tetragonal PbZn2PSb in P4mm by SCAN => volume per atom 24.6 A^3/atom
B2 LiAg by PBE => volume per atom 15.9 A^3/atom [lab value: volume = 15.90 Å³/atom (diffraction)]
Mn3Fe2Ni5 in P4/mmm, -0.75% biaxial strain in the (001) plane by PET-OMat-S (machine-learned potential) => volume per atom 11.9 A^3/atom
trigonal VNbCN in P3m1, biaxially strained by -1.5% in the (0001) plane by SCAN => volume per atom 9.6 A^3/atom
4H-silicon carbide in P63mc, biaxially strained by -0.5% in the (0001) plane by LDA => volume per atom 10.0 A^3/atom [lab value: unstrained SiC (R3m): volume = 10.33 Å³/atom (diffraction)]
cubic LaIn3 in Pm-3m by PBEsol => volume per atom 26.3 A^3/atom
trigonal ordered Hg0.5Zn0.5S in P3m1, under an applied pressure of 8 GPa by LDA => volume per atom 19.7 A^3/atom
1T-tin diselenide in P-3m1 by LDA => volume per atom 24.7 A^3/atom [lab value: volume = 25.73 Å³/atom (diffraction)]
Nb7MoN8 in Pmm2 by PET-OMat-S (machine-learned potential) => volume per atom 10.8 A^3/atom
cubic KLaZr2O6 in Fm-3m by PBEsol => volume per atom 14.0 A^3/atom
monoclinic ordered In0.75Al0.25N in Cm by PBEsol => volume per atom 14.1 A^3/atom
La3Ta2N3O4 in I-4m2, -1.5% uniaxial strain along [110] by r²SCAN => volume per atom 14.1 A^3/atom
tetragonal Sr2TiSnO6 in P4/mmm, under an applied pressure of 8 GPa by PBE+U => volume per atom 12.5 A^3/atom
hexagonal dinickel germanide in P63/mmc, under an applied pressure of 15 GPa by PBE => volume per atom 11.1 A^3/atom
La2MnFeSi2 in P-4m2 by SevenNet-l3i5 (machine-learned potential) => volume per atom 19.8 A^3/atom
Si2Sb2O in Cmc21 by PBEsol => volume per atom 23.3 A^3/atom
monoclinic Ag3Cu3Sn2 in Pm, biaxially strained by -1.5% in the (001) plane by PET-OMAD-S (machine-learned potential) => volume per atom 15.9 A^3/atom
orthorhombic MgHg2PbO4 in Pmmm, under an applied pressure of 3 GPa by PET-MAD-S 1.6 (machine-learned potential) => volume per atom 13.7 A^3/atom
orthorhombic perovskite BTO, biaxially strained by -4.5% in the (010) plane by MACE-MPA-0 (machine-learned potential) => volume per atom 12.6 A^3/atom [lab value: unstrained BaTiO3 (Amm2): volume = 12.87 Å³/atom (diffraction)]
trigonal titanium disulfide in P-3m1 by PBE+D3(BJ) => volume per atom 18.0 A^3/atom [lab value: volume = 19.14 Å³/atom (diffraction)]
orthorhombic ordered NiGe0.5Si0.5 in Pmc21, biaxially strained by -1.2% in the (001) plane by PBEsol => volume per atom 12.4 A^3/atom
trigonal Pt2Co3AgAl6 in P-3m1 by PET-OMat-S (machine-learned potential) => volume per atom 13.5 A^3/atom
PtNi3Ga4 in R3 by PW91 => volume per atom 13.5 A^3/atom
orthorhombic Te2V2O9 in Fdd2, biaxially strained by -1.5% in the (001) plane by PBEsol => volume per atom 12.6 A^3/atom [lab value: unstrained Te2V2O9 (Fdd2): volume = 13.21 Å³/atom (diffraction)]
trigonal InBP2 in P3m1 by r²SCAN => volume per atom 18.2 A^3/atom
trigonal Zr2SSeTe2 in P3m1 by PBE+D3(BJ) => volume per atom 26.2 A^3/atom
trigonal selenium in P3121, biaxially strained by -3% in the (0001) plane by PBE+D3(BJ) => volume per atom 23.4 A^3/atom [lab value: unstrained Se (P3121): volume = 26.10 Å³/atom (diffraction)]
beta-silicon nitride by non-SCC DFTB (tight binding) => volume per atom 10.5 A^3/atom [lab value: volume = 10.40 Å³/atom (295 K, diffraction)]
hexagonal vanadium nitride in P63/mmc, biaxially strained by -3% in the (0001) plane by GFN1-xTB (tight binding) => volume per atom 7.4 A^3/atom [lab value: unstrained VN (Fm-3m): volume = 8.82 Å³/atom (293 K, diffraction)]
c-hafnium(IV) nitride by PET-OMat-S (machine-learned potential) => volume per atom 10.8 A^3/atom [lab value: volume = 10.75 Å³/atom (diffraction)]
LiRh in P-6m2 by PBE => volume per atom 13.4 A^3/atom
rhombohedral magnesium germanium nitride in R3m by r²SCAN => volume per atom 12.0 A^3/atom